According to DFT (r2SCAN), Nb4CN2 in C2/m, No. 12 has a volume of 12.2 Å3/atom. At the DFT (r2SCAN) level, Be2TeSe in P-4m2, No. 115 shows a volume of 19.9 Å3/atom. According to hybrid DFT (HSE06), germanium oxide in I4/m, No. 87 has a volume of 11.3 Å3/atom. In experiments on GeO2 (P42/mnm), the volume is 9.21 Å³/atom (diffraction). According to hybrid DFT (HSE06), Pb2TiO4 in P42/mbc has a volume of 16.3 Å3/atom. At the r2SCAN+U level, β-ferrous sulphate shows a volume of 11.9 Å3/atom. In the lab, it shows a volume of 11.81 Å³/atom (293 K, diffraction). At the DFT (r2SCAN) level, CoNi4Si10 in I4/m, No. 87 shows a volume of 12.8 Å3/atom. At the optB86b-vdW level, Th2P3S in Pmma, No. 51 shows a volume of 21.6 Å3/atom. According to r2SCAN+U, MnVO3 in Cc, No. 9 has a volume of 10.4 Å3/atom.